DFT results

Q: What does GGA-PBEsol give for the LaPdCd(10$\bar{1}$0) surface (space group #189) (19.8 Å thick)?
A: The vacuum work function is 3.0 eV.

Q: What does PBEsol+D3 give for zinc replacing indium (next to 3 P and 1 Sb) in In$_{2}$GaP$_{2}$Sb (space group #8) (substitution level 1/12) (remark: doubtful: it includes the strain energy of another functional's geometry)?
A: The substitution energy is 0.0 eV.

Q: What does SevenNet-l3i5 (machine-learned potential) give for Cd substituting for Cu in AgCuInGaSe4 (space group I-4) (1 in 4)?
A: The substitution energy is -0.5 eV.

Task: estimate the r²SCAN result for nitrogen replacing carbon (site 4 of 5) in NbWSi$_{3}$C$_{5}$ (space group #156) (substitution level 1/20).
Answer: a-axis length 3.136 Å, cell parameter along the c axis 13.54 Å, avg. dopant–NN distance (4 neighbors) 2.014 Å and change in cell volume per atom -0.312 %

Task: estimate the r²SCAN result for cobalt replacing rhodium (site 1 of 2) in Ti$_{6}$Rh$_{7}$Al$_{16}$ (space group #225) (substitution level 1/7).
Answer: density of states N(E) averaged over approximately E$_{F}$ ± 0.4 eV 0.571 states/eV per atom

Q: What does HSE give for LaIrH$_{6}$ (space group #166)?
A: The calculated maximum gap around the Fermi energy is 3.472 eV and the calculated E$_{gap}$ (HOMO-LUMO) is 3.472 eV.

Q: What does GGA-PBEsol give for Mg$_{3}$PdGa$_{2}$Al$_{3}$ (space group #189)?
A: The density of states N(E) averaged over approximately E$_{F}$ ± 0.2 eV is 0.339 states/eV per atom.

Q: What does GGA-PBEsol give for cadmium replacing zinc in Mg$_{2}$ZnSSe$_{2}$ (space group #36) (substitution level 1/8)?
A: The calculated maximum gap around the Fermi energy is 2.311 eV and the calculated E$_{gap}$ (HOMO-LUMO) is 2.311 eV.

Task: estimate the r²SCAN result for the CaCo$_{2}$Si$_{2}$N(100) surface (space group #139) (3.7 Å thick).
Answer: magnetic moment per atom 0.3 μ_B/atom

Task: estimate the GGA-PBEsol result for the SrCa$_{2}$Te$_{3}$(010) surface (space group #71) (6.4 Å thick).
Answer: ionization potential (IP) 4.8 eV

Task: estimate the LAK result for Zr$_{3}$Nb$_{2}$TaGe$_{4}$ (space group #10) (remark: doubtful: it includes the strain energy of another functional's geometry).
Answer: energy of mixing ΔE$_{mix}$ (reference states: Zr$_{5}$TaGe$_{4}$ and Nb$_{5}$TaGe$_{4}$, both in space group P4/m) -13.75 meV atom⁻¹

Q: What does SCAN+rVV10 give for gold replacing palladium (site 1 of 4) in Pd$_{13}$Al$_{9}$ (space group #164) (substitution level 1/26) (remark: doubtful: it includes the strain energy of another functional's geometry)?
A: The substitution energy is 0.2 eV.

Q: What does GGA-PBEsol give for Pt$_{3}$Ni$_{5}$ (space group #123)?
A: The bulk modulus is 245 GPa.

Q: What does LDA give for the (11-20) surface of LiAuC2 (space group P-6m2) (5.6 Å film)?
A: The calculated E$_{gap}$ is 1.6 eV.

Q: What does HSE give for a neutral missing fluorine atom (site 2 of 2) in RbH$_{4}$VO$_{2}$F$_{4}$ (space group #15) (relative to the pure elements, supercell of 24 atoms) (remark: doubtful: it includes the strain energy of another functional's geometry)?
A: The energy of formation is 5.2 eV.

Task: estimate the HSE result for silver replacing copper in Pt$_{5}$Cu$_{2}$Ga (space group #55) (substitution level 1/8).
Answer: density of states N(E) averaged over approximately E$_{F}$ ± 0.4 eV 0.405 states/eV per atom

Task: estimate the r²SCAN result for ordered Sr$_{0.75}$Ca$_{0.25}$Ag$_{2}$Al$_{2}$ (space group #107).
Answer: volume per atom 22 Å^3/atom

Task: estimate the HSE result for the (101) surface of LaCoSb2 (space group P4/nmm) (8.0 Å film).
Answer: magnetic moment per atom 0.5 μ_B/atom

Task: estimate the PBE0 result for iridium replacing silicon in orthorhombic magnesium silicon nitride (substitution level 1/8).
Answer: calculated maximum gap around the Fermi energy 2.341 eV, calculated E$_{gap}$ (HOMO-LUMO) 2.341 eV, total magnetic moment per cell 1 μB and maximum site-projected spin moment 0.409 μB
Experiment gives undoped MgSiN2 (wurtzite-type superstructure, orthorhombic, Pna21) a band gap of 5.6 eV (powder, X-ray absorption and emission spectroscopy).

Q: What does r²SCAN give for the ScPdAuZn(110) surface (space group #216) (6.8 Å thick)?
A: The vacuum work function is 4.1 eV.

Task: estimate the r²SCAN result for the Ca$_{8}$Mg$_{2}$Rh(001) surface (space group #12) (13.4 Å thick).
Answer: vacuum work function 2.9 eV

Task: estimate the r2SCAN+rVV10 result for ScNiAl4 (space group P21/m).
Answer: density of states N(E) averaged over approximately E$_{F}$ ± 0.4 eV 0.300 states/eV per atom

Task: estimate the r²SCAN result for iridium replacing titanium in L12 titanium trialuminide (doped with 11.1% iridium).
Answer: density of states N(E) averaged over approximately E$_{F}$ ± 0.4 eV 0.472 states/eV per atom

Task: estimate the r²SCAN result for gold replacing palladium (site 1 of 2) in Hf$_{5}$Pd$_{3}$ (space group #123) (substitution level 1/12) (remark: doubtful: the average over energy may be far from the value at the Fermi level itself, and can even change the other way).
Answer: density of states N(E) averaged over approximately E$_{F}$ ± 0.4 eV 0.733 states/eV per atom